DFT results

Task: estimate the PET-MAD-S 1.6 (machine-learned potential) result for NbSi2 [I4/mmm] (with the lattice vectors of MoSi2) (remark: without LO-TO splitting).
Answer: maximum zone-center phonon frequency (no LO-TO splitting) 419 1/cm

Q: What does PBE give for Ir2Cu3Al3 [P-6m2] (P = 8 GPa)?
A: The volume per atom is 14.1 Å3/atom.

Q: What does PBE give for Co8Si3Ge [Pm] ((001) plane strained biaxially by +1.5%)?
A: The a is 5.005 Å, the lattice constant b is 3.792 Å, the unit-cell edge length c is 7.001 Å, the crystal density is 7.852 g/cc, the average nearest-neighbor distance is 2.331 Å and the shortest center-to-vertex distance in the Ge coordination polyhedron is 2.346 Å.

Task: estimate the TPSS result for NbAg [Cmmm] (with the lattice vectors of MoAg).
Answer: density of electronic states g(E) within roughly 0.2 eV on either side of the Fermi level 0.811 states/eV per atom and mean carrier speed at the Fermi energy 5.905 10⁵ m/s

Task: estimate the PBE result for ilmenite-type MnGeO3.
Answer: largest atomic spin magnetic moment 4.757 μ_B
Measurements on it find an ordered moment of 4.6 μB (for Mn, 4.2 K, time-of-flight neutron powder diffraction).

Q: What does PBE give for TiMoCoAl5 [P4/mmm]?
A: The volume per atom is 14.7 Å3/atom.

Task: estimate the PBEsol result for TaNbCN [P3m1] ((0001) plane strained biaxially by -1.2%).
Answer: density of electronic states g(E) within roughly 0.2 eV on either side of the Fermi level 0.368 states/eV per atom, mean carrier speed at the Fermi energy 4.697 10⁵ m/s, E_strained − E_unstrained 6.881 meV per atom and avg. in-plane stress (+ = tension) -8.933 GPa

Task: estimate the MACE-MPA-0 (machine-learned potential) result for SnNb3Ge4 [Pmm2].
Answer: lowest zone-center optical phonon frequency (negative if imaginary) -83.47 1/cm

Q: What does revPBE give for alpha-Ti [P6_3/mmc]?
A: The density of electronic states g(E) within roughly 0.2 eV on either side of the Fermi level is 1.038 states/eV per atom and the mean carrier speed at the Fermi energy is 2.806 10⁵ m/s.

Q: What does HSE06@PBE give for Zr4SSe7 [C2]?
A: The theoretical smallest direct gap is 2.636 eV.

Q: What does PW91 give for Ge2SSe [P2_1/m]?
A: The harmonic average of the effective mass of holes over crystal directions is 0.475 mₑ.

Task: estimate the PBEsol result for Ni2GeSi [Pmn2_1].
Answer: density of electronic states g(E) within roughly 0.2 eV on either side of the Fermi level 0.259 states/eV per atom